First-principles data

Within MACE-MPA-0 (machine-learned potential), MgSn2As2 (space group Cmc21) (remark: without LO-TO splitting) is found to have a highest-frequency Γ mode without LO–TO splitting of 216 cm⁻¹.
MgSc2O4 (space group Imma) was studied in DFT-HSE06, where its computed band gap Eg equals 6.1 eV.
Ba2LaTaO6 (space group C2/m) (-2% biaxial strain in the (001) plane) was studied in evGW0@r²SCAN, where its computed band gap Eg equals 5.3 eV.
Within DFT-r2SCAN, K2Tl3InI6 (space group C2) (remark: doubtful) is found to have an effective mass of electrons of 0.47 mₑ.
Within DFT (LDA), Cs3TeH (space group Pm-3m) is found to have a formation energy from the elements of -0.9 eV atom⁻¹.
Within DFT-HSE06, Ti2AuZn (space group I4/mmm) is found to have a computed band gap Eg of 0.0 eV.
Within DFT-r2SCAN, Cu3Al5 (space group P2/m) is found to have a mean bond length between the Cu site and its 12 nearest neighbours of 2.673 Å.
In3Al2P3Sb2 (space group R3m) (+0.75% shear strain between [11-20] and [0001]) was studied in DFT-r2SCAN, where its avg. NN distance rNN equals 2.538 Å, its shortest Sb–neighbor distance in the first coordination shell equals 2.627 Å and its longest Sb bond length in the first coordination shell equals 2.815 Å.
KTlH2Cl4 (space group I422) was studied in DFT (LDA), where its atomic volume equals 22 Å³/atom.
Within DFT-r2SCAN, Y2OsAgC (space group P4/mmm) is found to have an atomic volume of 19 Å³/atom.
TaWV2C4 (space group P2/m) was studied in PET-OMat-S (machine-learned potential), where its formation energy from the elements equals -0.3 eV atom⁻¹.
kesterite copper zinc tin selenide (-1% uniaxial strain along [001]) was studied in DFT-PBEsol (remark: without LO-TO splitting), where its highest-frequency Γ mode without LO–TO splitting equals 222 cm⁻¹. Experimentally, unstrained Cu2ZnSnSe4 (I-4) has a highest zone-centre phonon of 236 cm⁻¹ (powder, Raman).
Within DFT (LDA), VPt2Ag (space group P4/mmm) is found to have a formation energy from the elements of -0.4 eV atom⁻¹.
Rh2PdAuNi4Ge4 (space group I4mm) (+1.6% biaxial strain in the (001) plane) was studied in r²SCAN+SOC, where its atomic volume equals 14 Å³/atom.
Within r²SCAN+D3(BJ)-ATM, calcium magnesium dioxide (space group Pmmn) (+2.4% biaxial strain in the (001) plane) (remark: without LO-TO splitting) is found to have a highest-frequency Γ mode without LO–TO splitting of 538 cm⁻¹.
Within DFT-PBEsol, tristrontium dinitride (space group R-3c) is found to have a computed Eg (direct) of 0.343 eV.